Calculated properties

With GW (G0W0@HSE06), we obtain for Al₈N₂AsP₃Sb₂ (C2, #5) a photon energy at which the absorption coefficient reaches 10 μm⁻¹ of 2.837 eV, a R(589 nm) of 27.74 %, a refractive index at 589 nm of 3.226, an extinction coefficient k at 589 nm of 0.001, a refractive index at 193 nm of 2.054 and an extinction coefficient k at 193 nm of 2.646.

With MACE-MPA-0 (machine-learned potential), we obtain for Ti₂Ag₃Al₃ (Pmmm, #47) a Voigt–Reuss–Hill shear modulus of 53.80 GPa, a modulus of elasticity (Hill average) of 137.9 GPa, a Poisson's ratio (Hill) of 0.282, a longitudinal acoustic velocity (polycrystalline average) of 5.313 km/s, a transverse wave speed cT in a polycrystalline solid of 2.928 km/s and a Debye temperature from elastic constants of 381.2 K.

With MACE-MPA-0 (machine-learned potential), we obtain for TiIrGe (Pnma) a V/N of 15.5 Å^3/atom.

Calculations on Ti₂FeCu (P4/mmm, #123) with MACE-MPA-0 (machine-learned potential) yield a c44 of 51.64 GPa, a Poisson's ratio (Hill) of 0.350, a longitudinal acoustic velocity (polycrystalline average) of 5.348 km/s, a transverse wave speed cT in a polycrystalline solid of 2.568 km/s and a Debye temperature from elastic constants of 359.9 K.

With DFT-r2SCAN, we obtain for Sr4RhAg3 (R-3m) a ΔHf of -0.21 eV per atom.

With r2SCAN+D3(BJ), we obtain for ZrPt₂S₂Se₄ (P3m1, #156) a V/N of 21.8 Å^3/atom.

Calculations on RbAlP (C2/m, #12) with DFT-HSE06 yield a conduction-band effective mass of 0.45 m₀.

Calculations on Ag2AlH5 (P4/mmm) (on the lattice of Na2AlH5) with PBEsol+SOC yield a computed band gap Eg of 0.00 eV.

With WC, we obtain for Ba2CaB2O6 (R-3m) a V/N of 13.5 Å^3/atom. In the lab, Ba2CaB2O6 (C2/m) shows a volume of 13.76 Å³/atom (diffraction).

Calculations on ZrFeSb (P63mc) with SevenNet-0 (machine-learned potential) yield a V/N of 18.5 Å^3/atom.

Calculations on an atomically thin sheet of Sb₂SeS₂ (isotropic in-plane strain of +3%) with LAK yield a directionally averaged hole effective mass (harmonic mean) of 1.137 m₀, an E_strain of 8.363 meV atom⁻¹ and a mean in-plane 2D stress (positive = tensile) of 0.882 N/m.

Calculations on TaNb₂W₃Al₂ (C2, #5) (keeping the TaMo₂W₃Al₂ lattice) with DFT-r2SCAN yield a computed band gap Eg of 0.00 eV.